DFT results

Calculations on rock-salt CaTe in Fm-3m with DFT (LDA) yield a volume of 30.0 Å³ per atom. In experiments on CaTe (Fm-3m), the volume is 31.93 Å³/atom (diffraction).